When body-centered cubic wolfram is calculated with EAM (force field), the V/N is 15.5 Å³/atom. Experiment gives it a volume of 15.85 Å³/atom (diffraction).